Task: estimate the MS0 result for TiCr6P4 [P-6m2, #187].
Answer: electronic density of states near the Fermi level (within about 0.4 eV) 0.849 states/eV per atom

Task: estimate the HSE12s result for a neutral Y-on-Al antisite in Y2ZnAl [P4/mmm] (32-atom cell).
Answer: electronic density of states near the Fermi level (within about 0.4 eV) 0.643 states/eV per atom

Task: estimate the HSE03 result for Zr3B4 [Immm, #71].
Answer: electronic density of states near the Fermi level (within about 0.4 eV) 0.382 states/eV per atom

Q: What does PBEsol give for a neutral vacancy on the Mg sublattice (V_Mg) in BaMg4In8 [C2/m, #12] (26-atom cell)?
A: The electronic density of states near the Fermi level (within about 0.4 eV) is 0.437 states/eV per atom.

Q: What does r2SCAN give for SrTiVO5 [C2/c, #15]?
A: The electronic density of states near the Fermi level (within about 0.4 eV) is 0.215 states/eV per atom, the spin polarization ratio near the Fermi energy is 88.46 % and the largest on-site spin moment is 0.703 μ_B.

Task: estimate the AM05 result for Ga incorporated on the Al sublattice (Ga_Al) (next to 6 Ag and 4 Al) in YAg7Al5 [C2, #5] (1 in 10).
Answer: electronic density of states near the Fermi level (within about 0.4 eV) 0.291 states/eV per atom

Task: estimate the PBEsol result for Cu incorporated on the Co sublattice (Cu_Co) in ZrCoZn4 [Pmma, #51] (25% Cu).
Answer: electronic density of states near the Fermi level (within about 0.4 eV) 0.485 states/eV per atom

Q: What does LDA give for Si incorporated on the C sublattice (Si_C) in Ti2GaC [R3m, #160] (1 in 7)?
A: The electronic density of states near the Fermi level (within about 0.4 eV) is 0.468 states/eV per atom.

Q: What does HSE06 give for Hg incorporated on the Zn sublattice (Hg_Zn) (6-fold site) in TaZn2 [P6_3/mmc, #194] (1 in 24)?
A: The electronic density of states near the Fermi level (within about 0.4 eV) is 0.420 states/eV per atom.

Task: estimate the LAK result for ZrTi2Re8Al [P3m1, #156].
Answer: electronic density of states near the Fermi level (within about 0.4 eV) 0.697 states/eV per atom

Task: estimate the r2SCAN result for Ba3CaRh8In4 [R-3m, #166].
Answer: electronic density of states near the Fermi level (within about 0.4 eV) 0.679 states/eV per atom and alloy formation enthalpy from the R-3m parent compounds BaRh2In and CaRh2In 7.315 meV atom⁻¹

Q: What does PBEsol give for a neutral vacancy on the Pd sublattice (V_Pd) in BaPd2Al5 [Immm, #71] (32-atom cell)?
A: The electronic density of states near the Fermi level (within about 0.4 eV) is 0.369 states/eV per atom.

Task: estimate the PBEsol result for Cl substituting for Se (site 2 of 3) in Y6BiSe5 [C2/m] (1 in 15).
Answer: electronic density of states near the Fermi level (within about 0.4 eV) 0.465 states/eV per atom

Task: estimate the r²SCAN+SOC result for La incorporated on the Ti sublattice (La_Ti) (7-fold site) in Ti5Se4 [I4/m, #87] (20% La).
Answer: electronic density of states near the Fermi level (within about 0.4 eV) 0.883 states/eV per atom

Q: What does r2SCAN give for Hf5In [P4/mmm]?
A: The electronic density of states near the Fermi level (within about 0.4 eV) is 0.987 states/eV per atom.

Q: What does r2SCAN give for a neutral Sn-on-Pd antisite (site 4 of 5) in Pd14SnSb [P4/mmm] (32-atom cell)?
A: The electronic density of states near the Fermi level (within about 0.4 eV) is 0.758 states/eV per atom.

Q: What does HSE06 give for Sb substituting for Sn (8-fold site) in BaPtSn3 [I4mm] (1 in 15)?
A: The electronic density of states near the Fermi level (within about 0.4 eV) is 0.288 states/eV per atom.

Task: estimate the HSE06 result for B substituting for N in BaCo2N2 [I4/mcm] (1 in 12).
Answer: electronic density of states near the Fermi level (within about 0.4 eV) 0.256 states/eV per atom

Q: What does r2SCAN give for Ta2Ru3Co3 [Pmm2, #25]?
A: The electronic density of states near the Fermi level (within about 0.4 eV) is 1.045 states/eV per atom.

Q: What does OFR2 give for LaAuGa2 [R-3m, #166]?
A: The electronic density of states near the Fermi level (within about 0.4 eV) is 0.459 states/eV per atom.

Task: estimate the HSE06 result for an ultrathin sheet of Nb2TiSe6.
Answer: electronic density of states near the Fermi level (within about 0.4 eV) 0.442 states/eV per atom

Task: estimate the BEEF-vdW result for IrRh5Pt4 [P4/mmm, #123].
Answer: electronic density of states near the Fermi level (within about 0.4 eV) 1.623 states/eV per atom, G_VRH 112.4 GPa, Young's modulus (Voigt–Reuss–Hill average) 291.4 GPa, single-crystal elastic constant C11 399.7 GPa, single-crystal elastic constant C12 134.1 GPa and single-crystal elastic constant C13 182.3 GPa

Task: estimate the BEEF-vdW result for a neutral V vacancy (6-fold site) in V3GaC2 [P63/mmc] (48-atom cell).
Answer: electronic density of states near the Fermi level (within about 0.4 eV) 0.553 states/eV per atom

Measurements on NbCo2Al (Fm-3m) find an ordered moment of 0.67 μB (for Co).
Q: What does HSE06 give for Heusler NbCo2Al [Fm-3m, #225]?
A: The electronic density of states near the Fermi level (within about 0.4 eV) is 0.301 states/eV per atom and the largest on-site spin moment is 1.441 μ_B.

Q: What does r2SCAN give for La3Zn2CdGa9 [F222, #22]?
A: The electronic density of states near the Fermi level (within about 0.4 eV) is 0.276 states/eV per atom and the alloy formation enthalpy from the I-4m2 parent compounds LaZnGa3 and LaCdGa3 is 0.884 meV atom⁻¹.

Task: estimate the r2SCAN result for CoIn [P6/mmm, #191].
Answer: electronic density of states near the Fermi level (within about 0.4 eV) 0.547 states/eV per atom, spin polarization ratio near the Fermi energy -49.63 % and largest on-site spin moment 1.707 μ_B

Task: estimate the HSE06 result for Sr2Pd4Zn3In [P-4m2].
Answer: electronic density of states near the Fermi level (within about 0.4 eV) 0.308 states/eV per atom

Task: estimate the vdW-DF3-opt1 result for V2Pd [Fd-3m, #227] (remark: doubtful: the average over energy may be far from the value at the Fermi level itself, and can even change the other way).
Answer: electronic density of states near the Fermi level (within about 0.4 eV) 0.968 states/eV per atom

Task: estimate the optB88-vdW result for a neutral vacancy on the As sublattice (V_As) (site 4 of 5) in Ga3Al3NAs5 [Pm, #6] (24-atom cell).
Answer: electronic density of states near the Fermi level (within about 0.4 eV) 0.111 states/eV per atom

Task: estimate the PBEsol result for Pb incorporated on the Sn sublattice (Pb_Sn) in Mn3SnGe2 [P6/mmm, #191] (1 in 6).
Answer: electronic density of states near the Fermi level (within about 0.4 eV) 0.603 states/eV per atom, spin polarization ratio near the Fermi energy -9.66 %, net spin magnetisation per cell 34.11 μ_B and largest on-site spin moment 2.023 μ_B

Q: What does r²SCAN+D3(BJ)-ATM+SOC give for a neutral vacancy on the Sr sublattice (V_Sr) (4-fold site) in Sr4ZnIn [P4/mmm, #123] (24-atom cell) (remark: doubtful: a label or description may not fit the structure that was computed)?
A: The electronic density of states near the Fermi level (within about 0.4 eV) is 0.775 states/eV per atom.

Task: estimate the HSE06 result for UV2O6 [P-31m, #162] (remark: doubtful).
Answer: electronic density of states near the Fermi level (within about 0.4 eV) 0.277 states/eV per atom and spin polarization ratio near the Fermi energy 100 %